Calculated properties

crystal & symmetry & case & method & remark & result & lab value \\
\hline
MnPtCoPd & P4mm & on the lattice of MnFeCoPd & vdW-DF-C09 & - & net spin moment 1.48 μB/atom & - \\
HfMoCN & P3m1 & - & vdW-DF2 & doubtful: it includes the strain energy of another functional's geometry & ΔE$_f$ -0.62 eV atom⁻¹ & - \\
CaZrB$_4$C$_4$ & P4/m & - & MACE-MPA-0 (machine-learned potential) & - & K$_0$ 206 GPa & - \\
ZrTa & P$\bar{3}$m1 & - & r2SCAN meta-GGA & - & average DOS within approximately ±0.2 eV of the Fermi level 1.531 states/eV per atom; average electron speed at the Fermi level 2.819 10⁵ m/s & - \\
CaPb$_2$Zr$_3$O$_9$ & Amm2 & -2% [010] uniaxial strain & MACE-MPA-0 (machine-learned potential) & - & volume 15.0 Å³/atom & - \\
Pd2GeAl & C222 & - & GGA-PBEsol & - & average DOS within approximately ±0.2 eV of the Fermi level 0.450 states/eV per atom; average electron speed at the Fermi level 5.916 10⁵ m/s & - \\
rutile SnO$_2$ & - & biaxial ε$_∥$ = +1.5%, (110) plane & HSE06 hybrid DFT & - & theoretical smallest valence-to-conduction band gap at the same k-point 2.119 eV & unstrained SnO2 (P42/mnm): band gap = 3.6 eV (300 K, optical) \\
Pb$_2$Si$_3$C$_5$ & R3m & - & PET-OMAD-S (machine-learned potential) & - & ΔE$_f$ 0.68 eV atom⁻¹ & - \\
ordered Sc$_{0.5}$Ga$_{0.5}$N & P3m1 & lattice fixed to that of ScAlN$_2$ & GGA-PBEsol & without LO-TO splitting & highest-frequency Γ mode without LO–TO splitting 641 cm-1 & - \\
ScInAl$_2$N$_4$ & I$\bar{4}$ & biaxial ε$_∥$ = -3%, (001) plane & DFT-LDA & - & elastic strain energy 13.92 meV/atom; average in-plane stress (tensile positive) -6.393 GPa & - \\
δ-WN & P-6m2 & - & RPBE & - & ΔE$_f$ 0.10 eV atom⁻¹ & formation enthalpy = -24.5 kJ/mol (δ, WC-type, 298 K) \\
Ta$_4$Nb$_3$C$_7$ & R$\bar{3}$m & biaxial ε$_∥$ = -3%, (0001) plane & GGA-PBEsol & - & average DOS within approximately ±0.4 eV of the Fermi level 0.324 states/eV per atom; elastic strain energy 41.66 meV/atom; average in-plane stress (tensile positive) -20.79 GPa & - \\
WVS4 & - & sheet, +1.6% biaxial strain in its plane & GGA-PBEsol & - & average DOS within approximately ±0.2 eV of the Fermi level 0.467 states/eV per atom; elastic strain energy 7.311 meV/atom; average in-plane stress (tensile positive) 2.448 N/m & - \\
KSn$_4$P$_3$O$_{12}$ & R3c & - & GGA-PBE & - & volume 18.5 Å³/atom & volume = 16.74 Å³/atom (293 K, diffraction) \\
AlTaO$_4$ & Cmc2$_1$ & biaxial ε$_∥$ = +2.25%, (001) plane & GGA-PBEsol & doubtful & CBM effective mass 2.36 m_0 & - \\
hexagonal-diamond Ge & - & pressure: 1.5 GPa & AM05 & - & wavenumber of the lowest-lying optical phonon at the Brillouin zone centre (negative if imaginary) 48.98 cm-1 & - \\